strontium hafnium oxide SrHfO₃ (R3̄) by SevenNet-l3i5 (machine-learned potential) -> formation energy -3.34 eV per atom; vs experiment: SrHfO3 (Pnma): formation enthalpy -1784 kJ/mol (298 K, Kubaschewski's thermochemical tables)